DFT results

Compound; Space group; Case; measured; Theory; Remark; Result
cubic Co4 Mg1 Y1; #216; -; -; PBE; -; magnetic moment 0.81 μB per atom
K3AuCl2; I4/mmm; -; -; r²SCAN+rVV10; -; "shear modulus G 9 GPa; Young's modulus of elasticity 23 GPa"
tetragonal Cu3 Fe1 Mn1 S4; #121; -; -; r2SCAN; -; "largest site-resolved magnetic moment 4.05 μ_B; μ0M 0.00 T; energy change from FM to the most stable non-FM ordering -232 meV per magnetic atom"
orthorhombic Au1 Ca2 In1; #63; -; -; r2SCAN; -; V/N 26.8 Å3/atom
tetragonal B4 Ta5 Zn1; #83; -; -; PBE; -; V/N 12.3 Å3/atom
rhombohedral Ir1 Na2 O6 Te1; #146; -; -; r2SCAN; the magnetic order is undecided; magnetic moment 0.10 μB per atom
tetragonal Nb1 Ta1 Te1; #129; -; -; PBE; -; magnetic moment 0.00 μB per atom
rhombohedral Ga1 In1 Mg3 O6; #160; -; -; r2SCAN; -; enthalpy of formation -2.48 eV atom⁻¹
rhombohedral Co1 Ge2 O6 Rb1; #146; -; -; r²SCAN+rVV10; -; calculated band gap Eg 2.62 eV
trigonal Cr2 Ni2 O7; #162; -; -; r²SCAN+rVV10; -; "volumetric mass density 3.88 g/cc; E_hull (compound itself excluded from the hull) 104 meV/atom; E_coh per atom 5.04 eV atom⁻¹; density of states at the Fermi level 0.30 per eV per atom"
NaLiTl2Se4; I-4; -; -; r²SCAN+rVV10; -; magnetic moment 0.00 μB per atom
cubic Be16 Ni7 Os6; #225; no spin; -; r2SCAN; -; enthalpy of formation -0.27 eV atom⁻¹
tetragonal Cu1 F6 Fe1 Li1; #102; -; -; r²SCAN+U; -; V/N 10.9 Å3/atom
hexagonal B1 Mn1 Nb1; #189; -; -; r2SCAN; -; calculated band gap Eg 0.00 eV
Y2NBr3; C2/m; -; -; r²SCAN+D3; -; V/N 25.6 Å3/atom
Sn2GeTe3; P-3m1; -; -; r²SCAN+rVV10; -; enthalpy of formation -0.19 eV atom⁻¹
monoclinic Cr1 K1 O6 Ti2; #12; -; -; r²SCAN+U; -; enthalpy of formation -2.89 eV atom⁻¹
trigonal Al2 Ge2 Mg1; #164; -; -; r2SCAN; -; compression modulus 67 GPa
TiCr2; P6/mmm; no spin; -; r2SCAN; -; "volumetric mass density 6.45 g/cc; E_coh per atom 3.35 eV atom⁻¹; density of states at the Fermi level 1.215 per eV per atom"
D024 HfPt3; P63/mmc; -; -; r2SCAN; -; compression modulus 251 GPa
trigonal Co2 K1 Sc1 Se4; #164; -; -; r²SCAN+rVV10; -; calculated band gap Eg 0.96 eV
triclinic Cs4 Cu1 O4; #2; -; -; r2SCAN; -; enthalpy of formation -1.09 eV atom⁻¹
half-Heusler LiMgP; -; -; -; AFQMC on the volume (with the RPA's size correction and r²SCAN's curve); -; "V0 (AFQMC) 17.77 Å3/atom; B0 (AFQMC) 56 GPa"
hexagonal chromium diboride; #187; -; CrB2 (P6/mmm): density = 5.15 g/cm³; PBE; -; "volumetric mass density 5.11 g/cc; E_hull (compound itself excluded from the hull) 56 meV/atom; E_coh per atom 5.91 eV atom⁻¹; density of states at the Fermi level 0.44 per eV per atom"
rhombohedral Li1 Mo1 N2; #160; -; -; PBEsol; -; "volumetric mass density 5.75 g/cc; density of states at the Fermi level 0.66 per eV per atom"
tetragonal copper aluminum ditelluride; #115; -; CuAlTe2 (I-42d): band gap = 2.18 eV (single crystal, 80 K, absorption edge from transmission and reflection); HSE06; -; calculated band gap Eg 1.66 eV
BaP2; P21/c; -; -; HSE06; -; calculated band gap Eg 1.12 eV
monoclinic ordered K₀.₅Na₀.₅MnO₂; #12; -; -; r²SCAN+rVV10; -; "volumetric mass density 4.22 g/cc; E_hull (compound itself excluded from the hull) 13 meV/atom; E_coh per atom 4.61 eV atom⁻¹"
Rb2NaAu3Bi2; P2/m; -; -; r²SCAN+rVV10; -; V/N 30.2 Å3/atom
K2MoO4; C2/m; -; formation enthalpy = -1499 kJ/mol (monoclinic); r2SCAN; -; enthalpy of formation -2.28 eV atom⁻¹
delta-tantalum oxynitride; -; -; -; r2SCAN; -; enthalpy of formation -2.11 eV atom⁻¹
tetragonal Eu2 Pd1 Tl1; #123; -; -; the free ion's multiplets; -; effective magnetic moment of the free f ion at 300 K 7.9 μ_B